the barium lanthanum scandium oxide BaLa2Sc2O7 (P4_2/mnm, no. 136) was studied in hybrid DFT (HSE06), where its theoretical lowest direct bandgap equals 5.38 eV. Within r2SCAN0, the barium tin oxide Ba2Sn3O8 (P2_1/m, no. 11) is found to have a theoretical lowest direct bandgap of 4.80 eV, a D_calc of 5.41 g cm⁻³ and a decomposition energy (negative if stable) of 204 meV atom⁻¹. Within hybrid DFT (HSE06), the magnesium ruthenium fluoride MgRuF6 (R-3, no. 148) is found to have a theoretical lowest direct bandgap of 2.57 eV. CaSc2S4 (Pnma) was studied in hybrid DFT (HSE06), where its theoretical lowest direct bandgap equals 2.26 eV. Within hybrid DFT (HSE06), the strontium scandium selenide SrSc2Se4 (Fd-3m, no. 227) is found to have a theoretical lowest direct bandgap of 2.68 eV. Within hybrid DFT (HSE06), LiSrSb (Pnma) is found to have a theoretical lowest direct bandgap of 1.21 eV. Within hybrid DFT (HSE06), Pb2TiO(AsO4)2 (C2/c, no. 15) is found to have a theoretical lowest direct bandgap of 3.73 eV, a D_calc of 6.66 g cm⁻³ and a decomposition energy (negative if stable) of 21 meV atom⁻¹. the magnesium tin oxide MgSn2O5 (Cmcm, no. 63) was studied in hybrid DFT (HSE06), where its theoretical lowest direct bandgap equals 3.76 eV. Within r2SCAN+U, the gallium vanadium oxide Ga2V3O8 (C2/c, no. 15) is found to have a theoretical lowest direct bandgap of 0.70 eV. the mercury iodide Hg3I2 (Fdd2, no. 43) was studied in hybrid DFT (HSE06), where its theoretical lowest direct bandgap equals 2.00 eV. BaB2Se6 (Cmce, no. 64) was studied in hybrid DFT (HSE06), where its theoretical lowest direct bandgap equals 2.71 eV and its theoretical E_gap with SO coupling equals 2.70 eV. Within hybrid DFT (HSE06), titanium(IV) carbonate (P2_1/c, no. 14) is found to have a theoretical lowest direct bandgap of 3.59 eV. the lithium calcium phosphide Li4Ca3P4 (Immm, no. 71) was studied in hybrid DFT (HSE06), where its theoretical lowest direct bandgap equals 0.80 eV. rucklidgeite (PbBi2Te4) was studied in hybrid DFT (HSE06), where its theoretical lowest direct bandgap equals 0.94 eV. Within hybrid DFT (HSE06), Na3BeAlSi2O8 (P2_12_12, no. 18) is found to have a theoretical lowest direct bandgap of 6.22 eV. the silver indium gallium telluride Ag2InGaTe4 (I-4, no. 82) was studied in HSE06+D3, where its theoretical lowest direct bandgap equals 1.27 eV, its D_calc equals 6.15 g cm⁻³ and its decomposition energy (negative if stable) equals 2 meV atom⁻¹. Experimentally, AgGa0.5In0.5Te2 (alloy, I-42d) has a band gap of 1.16 eV (film, 295 K, optical absorption edge).